DFT results

1. monoclinic Sr$_{3}$Ca$_{15}$BiTe$_{17}$ (strontium calcium bismuth telluride) (Cm, monoclinic): PBEsol theoretical largest energy gap near the Fermi level 1.067 eV, theoretical electronic gap between occupied and empty levels 0.000 eV
2. tetragonal CaLa$_{4}$N$_{4}$ (calcium lanthanum nitride) (I4/m, tetragonal), (1 0 0) face, 8.2 Å thick layer: PET-OMat-S (machine-learned potential) surface formation energy 0.52 J m⁻²
3. AcOH (R-3m), neutral Ac interstitial, 24-atom cell: r²SCAN (remark: doubtful) net spin magnetization integrated over the cell 0.000 μB, largest on-site spin moment 0.000 μB
4. tetragonal intermetallic ScHf$_{4}$Rh$_{5}$(1 1 0) slab (P4/mmm, tetragonal), 6.9 Å thick layer: HISS work function φ 4.19 eV
5. alpha-PbO2-type stannic oxide (Pbcn, orthorhombic), Si substitutional on O, 1 out of 16: LDA theoretical largest energy gap near the Fermi level 0.560 eV, theoretical electronic gap between occupied and empty levels 0.128 eV; vs expt.: SnO2 (Pbcn): band gap 3.74 eV (film, optical transmission)
6. monoclinic BaPb$_{2}$Zr$_{3}$O$_{9}$ (barium lead zirconium oxide) (C2, monoclinic): HSE06 cell volume per atom 14.7 Å^3/atom
7. Fe4Ni3 (P-1), neutral Ni vacancy (site 2 of 3), 28-atom cell, Fe-rich: r2SCAN+rVV10 (remark: doubtful: it includes the strain energy of another functional's geometry) formation energy E$_{f}$ 2.05 eV
8. monoclinic Ga$_{2}$AlP$_{3}$ (gallium aluminum phosphide) (C2, monoclinic), (1 0 0) face, 5.8 Å thick layer: LDA ionization potential (IP) 5.68 eV
9. chalcopyrite CuBS$_{2}$, As substitutional on Cu, 10% As doping: PBEsol theoretical largest energy gap near the Fermi level 0.681 eV, theoretical electronic gap between occupied and empty levels 0.681 eV; vs expt.: undoped CuBS2 (I-42d): band gap 3.61 eV (powder, UV-Vis diffuse reflectance)
10. ScRh3 (Pm-3m), (311) surface, 7.0 Å film: r²SCAN work function φ 4.12 eV
11. MnFe3PdNi (Pm): r²SCAN density of states N(E) averaged over approximately E$_{F}$ ± 0.4 eV 0.656 states/eV per atom, spin polarisation of the electronic states near the Fermi level -59.60 %
12. orthorhombic Bi$_{2}$S$_{2}$Se(0 1 0) slab (Immm, orthorhombic), 13.8 Å thick layer: rMS-RPBEl (remark: doubtful: it includes the strain energy of another functional's geometry) surface formation energy 0.13 J m⁻²
13. trigonal uranium(V,VI) oxide (P$\bar{3}$1m, trigonal): BLYP+U+SOC magnetic moment 0.12 μB per atom
14. Ga2Al3As2Sb3 (R3m): HSE06 theoretical largest energy gap near the Fermi level 0.473 eV, theoretical electronic gap between occupied and empty levels 0.473 eV
15. tetragonal Cs$_{2}$TeCl$_{4}$I$_{2}$ (I4/mmm, tetragonal), neutral Cl monovacancy, 36-atom supercell: HSE06 theoretical largest energy gap near the Fermi level 1.590 eV, theoretical electronic gap between occupied and empty levels 1.590 eV, net spin magnetization integrated over the cell 1 μB, largest on-site spin moment 0.372 μB
16. B2 CuPd, Bi substitutional on Pd, 1 out of 16: LDA (remark: doubtful: it includes the strain energy of another functional's geometry) substitution energy 0.08 eV
17. monoclinic Ga$_{3}$Al$_{4}$N$_{7}$ (gallium aluminum nitride) (Cm, monoclinic), Fe substitutional on Ga (site 3 of 3), 1 out of 6: HSE06 theoretical largest energy gap near the Fermi level 3.033 eV, theoretical electronic gap between occupied and empty levels 3.033 eV, net spin magnetization integrated over the cell 5 μB, largest on-site spin moment 3.873 μB
18. η-carbide-type Ni$_{2}$Ti$_{4}$O, Sn substitutional on Ti (16-fold site), 1 out of 16: r²SCAN density of states N(E) averaged over approximately E$_{F}$ ± 0.4 eV 0.745 states/eV per atom, spin polarisation of the electronic states near the Fermi level 11.29 %, net spin magnetization integrated over the cell 9.143 μB, largest on-site spin moment 0.430 μB
19. monoclinic rubidium lanthanum tungstate (C2/m, monoclinic), Cl substitutional on O (site 4 of 5), 1 out of 16: PBEsol net spin magnetization integrated over the cell 1 μB
20. La3Pt2NiIn3 (P-62m), (10-10) surface, 19.7 Å film: PET-OMat-S (machine-learned potential) surface formation energy 0.94 J m⁻²
21. orthorhombic Cd$_{2}$OSe(1 0 0) slab (Pnma, orthorhombic), 12.0 Å thick layer: r²SCAN theoretical band-gap energy 0.46 eV
22. HfTa4Si3 (I4/mcm): r²SCAN formation enthalpy -0.57 eV per atom
23. scandium orthoaluminate, (010) surface slab, about 8 Å thick, orientation given in the ordered crystal's axes, with yttrium in place of the outermost scandium: LDA conduction band minimum below the vacuum level 1.46 eV
24. orthorhombic intermetallic Mg$_{2}$FeCu$_{7}$In$_{2}$ (Cmm2, orthorhombic), small pair separation: PBEsol (remark: doubtful) binding energy E$_{b}$ of the defect pair (negative for attraction) -0.317 eV
25. rhombohedral YTaN$_{2}$ (yttrium tantalum nitride) (R$\bar{3}$m, rhombohedral), (10$\bar{1}$0) face, 3.7 Å thick layer: PBEsol work function φ 3.40 eV
26. triclinic Sc$_{6}$As$_{2}$P$_{3}$S (P$\bar{1}$, triclinic): r²SCAN lattice parameter along the a axis 3.784 angstrom, unit-cell parameter b 7.581 angstrom, cell length c 8.464 angstrom
27. triclinic intermetallic Pd$_{2}$Ga (P$\bar{1}$, triclinic): PBEsol density of states N(E) averaged over approximately E$_{F}$ ± 0.4 eV 0.305 states/eV per atom
28. tetragonal Ta$_{2}$NbCr$_{5}$N$_{4}$ (tantalum niobium chromium nitride) (P4mm, tetragonal), neutral Cr monovacancy (site 3 of 5), 48-atom cell, chemical potentials of the pure elements: PBEsol (remark: doubtful) formation energy E$_{f}$ 3.19 eV
29. ordered W$_{0.5}$Mo$_{0.5}$, (111) surface slab, t ≈ 7 Å, outermost W atoms replaced with Nb: HSE06 work function φ 3.47 eV
30. W2Ru4IrPt (Amm2): rev-vdW-DF2 density of states N(E) averaged over approximately E$_{F}$ ± 0.4 eV 0.585 states/eV per atom
31. tetragonal LaZnRhGe$_{2}$ (lanthanum zinc rhodium germanide) (I$\bar{4}$m2, tetragonal): PBEsol density of states N(E) averaged over approximately E$_{F}$ ± 0.2 eV 0.537 states/eV per atom, isotropic shear modulus μ (Hill approximation) 47.12 GPa, isotropic Young's modulus in the Voigt–Reuss–Hill (VRH) scheme 124.1 GPa, second-order elastic constant C$_{11}$ 173.0 GPa, second-order elastic constant C$_{12}$ 71.17 GPa, second-order elastic constant C$_{13}$ 89.70 GPa
32. Mg8SiGe3O16 (Pm): PBEsol formation enthalpy -2.56 eV per atom